We ran DFT-r2SCAN on Ge1 Pt1 Zr1 [F-43m, #216] and found that its lattice constant a is 6.170 Å, its density is 10.15 g/cm³, its mean distance to the nearest neighbour is 2.672 Å and its shortest distance from Pt to another atom is 2.672 Å.
We ran DFT-PBEsol on Al2 La1 Pt3 [P6/mmm, #191] and found that its lattice constant a is 5.594 Å, its lattice constant c is 3.954 Å, its density is 12.06 g/cm³ and its mean distance to the nearest neighbour is 2.665 Å.
When Mg2 S1 Te1 [R3m, #160] is calculated with DFT-r2SCAN, the lattice constant a is 4.269 Å, the lattice constant c is 21.10 Å, the density is 3.115 g/cm³, the mean distance to the nearest neighbour is 2.539 Å, the shortest distance from Te to its first shell of neighbours is 2.717 Å and the longest distance from Te to its first shell of neighbours is 2.785 Å.
We ran DFT-PBEsol on B19 MoRh [Pmma, #51] (under uniaxial strain of -1.2% in the [010] direction) and found that its lattice constant a is 4.392 Å, its lattice constant b is 2.688 Å, its lattice constant c is 4.793 Å, its density is 11.67 g/cm³, its mean distance to the nearest neighbour is 2.682 Å and its shortest distance from Rh to its first shell of neighbours is 2.682 Å.
We ran DFT-r2SCAN on Mo1 W1 [Fd-3m, #227] and found that its lattice constant a is 6.321 Å, its density is 14.72 g/cm³ and its mean distance to the nearest neighbour is 2.737 Å.
When Al3 Ga1 N4 [P-43m, #215] (at 10 GPa) is calculated with DFT-r2SCAN, the lattice constant a is 4.337 Å, the density is 4.207 g/cm³, the mean distance to the nearest neighbour is 1.871 Å, the shortest distance from N to its first shell of neighbours is 1.863 Å, the longest distance from N to its first shell of neighbours is 1.923 Å and the change in volume is -4.295 %.
We ran DFT-r2SCAN on ZnSiO3 [Ibam] and found that its lattice constant a is 9.357 Å, its lattice constant b is 10.87 Å, its lattice constant c is 5.475 Å, its density is 3.376 g/cm³ and its mean distance to the nearest neighbour is 1.683 Å. In experiments on ZnSiO3 (amorphous), the density is 3.86 g/cm³ (glass).
When Br1 Cs2 F5 K1 Mo1 [I4mm, #107] is calculated with DFT-HSE06, the lattice constant a is 6.705 Å, the lattice constant c is 10.88 Å, the density is 3.910 g/cm³, the mean distance to the nearest neighbour is 2.376 Å, the shortest distance from Cs to its first shell of neighbours is 3.025 Å and the longest distance from Cs to its first shell of neighbours is 3.025 Å.
When PtPdTe3S [P3m1] is calculated with rVV10, the lattice constant a is 4.030 Å, the lattice constant c is 10.29 Å, the density is 8.223 g/cm³ and the mean distance to the nearest neighbour is 2.684 Å.
When Bi1 In1 Sb2 Te6 [R3m, #160] is calculated with r2SCAN+D3(BJ), the lattice constant a is 4.306 Å, the lattice constant c is 61.51 Å, the density is 6.722 g/cm³ and the mean distance to the nearest neighbour is 3.015 Å.
We ran r2SCAN+rVV10 on VTe2 [P-6m2] (+1% biaxial strain in the (0001) plane) and found that its lattice constant a is 3.640 Å, its lattice constant c is 21.49 Å, its density is 6.184 g/cm³, its mean distance to the nearest neighbour is 2.718 Å, its shortest distance from V to its first shell of neighbours is 2.717 Å and its longest distance from V to its first shell of neighbours is 2.718 Å.
We ran DFT-r2SCAN on In1 N4 Sc1 Y2 [Cmmm, #65] (at 5 GPa) and found that its lattice constant a is 6.642 Å, its lattice constant b is 9.441 Å, its lattice constant c is 3.344 Å, its density is 6.234 g/cm³, its mean distance to the nearest neighbour is 2.317 Å and its shortest distance from Y to its first shell of neighbours is 2.359 Å.
When Br5 In2 K3 [I4/mmm, #139] is calculated with DFT-HSE06, the lattice constant a is 4.722 Å, the lattice constant c is 33.38 Å, the density is 3.330 g/cm³, the mean distance to the nearest neighbour is 3.332 Å, the shortest distance from K to its first shell of neighbours is 3.327 Å and the longest distance from K to its first shell of neighbours is 3.344 Å.
We ran DFT-r2SCAN on zinc gallium oxide spinel and found that its lattice constant a is 8.328 Å, its density is 6.183 g/cm³ and its mean distance to the nearest neighbour is 1.976 Å. In the lab, it shows a = 8.32 Å (spinel) and a density of 6.1544 g/cm³.
We ran HSE06+D3 on Hf2 S3 Se3 Zr1 [P3m1, #156] (at 2 GPa) and found that its lattice constant a is 3.654 Å, its lattice constant c is 17.64 Å, its density is 6.361 g/cm³, its mean distance to the nearest neighbour is 2.584 Å, its shortest distance from Hf to its first shell of neighbours is 2.536 Å and its longest distance from Hf to its first shell of neighbours is 2.636 Å.
When In2SbBi [I-42d] is calculated with DFT-r2SCAN, the lattice constant a is 6.656 Å, the lattice constant c is 13.30 Å, the density is 6.314 g/cm³ and the mean distance to the nearest neighbour is 2.865 Å.
When Cd1 Se1 Te3 Zn3 [Amm2, #38] is calculated with DFT-HSE06, the lattice constant a is 4.350 Å, the lattice constant b is 8.669 Å, the lattice constant c is 12.30 Å, the density is 5.516 g/cm³, the mean distance to the nearest neighbour is 2.592 Å and the mean distance from Te to its 4 nearest neighbours is 2.688 Å.
When As1 Ba1 Sb1 [Cmmm, #65] (at 4.5 GPa) is calculated with DFT-r2SCAN, the lattice constant a is 4.260 Å, the lattice constant b is 19.07 Å, the lattice constant c is 4.375 Å, the density is 6.243 g/cm³ and the mean distance to the nearest neighbour is 2.952 Å.
We ran DFT-PBEsol on Na1 Rb1 S1 [P4/nmm, #129] (under uniaxial strain of +1% in the [001] direction) and found that its lattice constant a is 4.635 Å, its lattice constant c is 7.617 Å, its density is 2.852 g/cm³, its mean distance to the nearest neighbour is 2.988 Å, its shortest distance from Rb to its first shell of neighbours is 3.340 Å and its longest distance from Rb to its first shell of neighbours is 3.546 Å. In the lab, unstrained Na1 Rb1 S1 (anti-PbFCl, P4/nmm) shows a = 4.711, c = 7.56 Å.
We ran DFT-HSE06 on Cd2 S2 Te3 Zn3 [R3m, #160] ((0001) in-plane biaxial strain of +2.4%) and found that its lattice constant a is 4.367 Å, its lattice constant c is 51.70 Å, its density is 5.064 g/cm³, its mean distance to the nearest neighbour is 2.576 Å, its shortest distance from Zn to its first shell of neighbours is 2.341 Å and its longest distance from Zn to its first shell of neighbours is 2.674 Å.
We ran DFT-PBEsol on Ag2 Cu1 [P4/nmm, #129] and found that its lattice constant a is 2.852 Å, its lattice constant c is 10.99 Å, its density is 10.38 g/cm³ and its mean distance to the nearest neighbour is 2.653 Å.
When TaMoS3Te [P3m1] is calculated with r2SCAN+D3(BJ), the lattice constant a is 3.320 Å, the lattice constant c is 12.79 Å, the density is 6.810 g/cm³, the mean distance to the nearest neighbour is 2.493 Å, the shortest distance from S to its first shell of neighbours is 2.431 Å and the longest distance from S to its first shell of neighbours is 2.439 Å.
We ran DFT-HSE06 on B1 P1 Si2 [I-42d, #122] and found that its lattice constant a is 4.957 Å, its lattice constant c is 9.847 Å, its density is 2.689 g/cm³, its mean distance to the nearest neighbour is 2.081 Å and its mean distance from Si to its 2 nearest neighbours is 2.011 Å.
When Al2 Au1 La1 Zn1 [I-4m2, #119] is calculated with DFT-r2SCAN, the lattice constant a is 4.411 Å, the lattice constant c is 10.57 Å, the density is 7.351 g/cm³ and the mean distance to the nearest neighbour is 2.741 Å.
When Mg4SnSiO8 [P3m1] is calculated with DFT-r2SCAN, the lattice constant a is 6.024 Å, the lattice constant c is 5.016 Å, the density is 3.918 g/cm³ and the mean distance to the nearest neighbour is 1.856 Å.
We ran DFT-r2SCAN on Au1 In2 Pd5 [I4/mmm, #139] and found that its lattice constant a is 5.793 Å, its lattice constant c is 7.779 Å, its density is 12.19 g/cm³ and its mean distance to the nearest neighbour is 2.825 Å.
When Mo1 S4 Zr1 [Pm, #6] ((001) in-plane biaxial strain of +3%) is calculated with r2SCAN+D3(BJ), the lattice constant a is 6.085 Å, the lattice constant b is 3.438 Å, the lattice constant c is 6.220 Å, the density is 4.246 g/cm³, the mean distance to the nearest neighbour is 2.469 Å and the shortest distance from Mo to its first shell of neighbours is 2.447 Å.
When Ag1 C1 N1 O1 [Cmcm, #63] ((100) in-plane biaxial strain of +1%) is calculated with r2SCAN+D3(BJ), the lattice constant a is 3.594 Å, the lattice constant b is 11.03 Å, the lattice constant c is 5.881 Å, the density is 4.270 g/cm³, the mean distance to the nearest neighbour is 1.433 Å and the shortest distance from O to its first shell of neighbours is 1.229 Å. As measured, Ag1 C1 N1 O1 (Cmcm) has a = 3.88, b = 10.752, c = 5.804 Å (crystal structure redetermination, on the paper's own axes). As measured, unstrained Ag1 C1 N1 O1 (orthorhombic, Cmcm) has a density of 4.107 g/cm³ (single crystal, X-ray density, X-ray diffraction).
We ran r2SCAN+rVV10 on AgBO2 [C2/m] and found that its lattice constant a is 9.941 Å, its lattice constant b is 4.035 Å, its lattice constant c is 5.049 Å, its density is 5.223 g/cm³, its mean distance to the nearest neighbour is 1.649 Å and its β of the conventional cell is 108.9 °.
We ran HSE06+D3 on B1 Cl2 F1 [Cmcm, #63] (at 3 GPa) and found that its lattice constant a is 5.649 Å, its lattice constant b is 5.096 Å, its lattice constant c is 10.34 Å, its density is 2.249 g/cm³, its mean distance to the nearest neighbour is 1.521 Å and its shortest distance from B to its first shell of neighbours is 1.319 Å.
We ran DFT-r2SCAN on InBN2 [P-4m2] (at 1.5 GPa) and found that its lattice constant a is 2.926 Å, its lattice constant c is 4.653 Å, its density is 6.404 g/cm³, its mean distance to the nearest neighbour is 1.780 Å, its shortest distance from B to its first shell of neighbours is 1.670 Å and its longest distance from B to its first shell of neighbours is 1.670 Å.
When Ba6 Hf1 O8 [Fm-3m, #225] (at 2 GPa) is calculated with DFT-r2SCAN, the lattice constant a is 10.68 Å, the density is 6.168 g/cm³, the mean distance to the nearest neighbour is 2.421 Å, the shortest distance from Ba to its first shell of neighbours is 2.669 Å, the longest distance from Ba to its first shell of neighbours is 2.722 Å and the change in volume is -2.308 %.